First-principles data

Compound, Symmetry, System, Method, Remark, Theoretical bandgap energy [eV], lab value
orthorhombic Cd5S4Se, "Imm2, No. 44", -, PBE0@PBE, -, 2.52, -
monoclinic GeP, "C2/m, No. 12", "2D form, 1L nanosheet", HSE06, doubtful: the result may owe much to the strain of another method's geometry, 2.13, bulk GeP (C2/m): band gap = 0.9 eV
CdHgCl4, C2/m, "sheet, 2 layers", HSEsol, -, 3.76, -
trigonal GaAl2P3, "P3m1, No. 156", "(11-20) face, film thickness 3.9 Å", MS2, -, 2.52, -
rhombohedral Sc2AlGaO6, "R3, No. 146", -, PBEsol0, -, 7.26, -
tetragonal LiCuS, "P4_2/mmc, No. 131", "(101) face, film thickness 9.5 Å", PBEsol, -, 0.84, "LiCuS (phase not stated): optical gap = 2.0 eV (indirect transition assumed, sputtered film, optical transmission and reflection)"
orthorhombic Zn3S2Se, "Imm2, No. 44", "(010) face, film thickness 11.6 Å", HSE06@PBE, -, 3.10, -
Ti3O5, -, "(001) slab, approximately 10 Å thick, with W on the outermost Ti sites", HSE06, -, 0.00, -
hcp Ag, "P6_3/mmc, No. 194", -, PBE+SOC, -, 0.00, "Ag (Fm-3m): band gap = 0 eV (a metal, no gap)"
Hf3WO8, P1, -, revTPSS, -, 0.00, -
ScCd3, P63/mmc, "(0001) surface, 4.9 Å film", PBEsol, -, 0.00, -
monoclinic BiSbS3, "Cm, No. 8", "2D form, 2-layer stack", HSE06@PBE, -, 1.60, -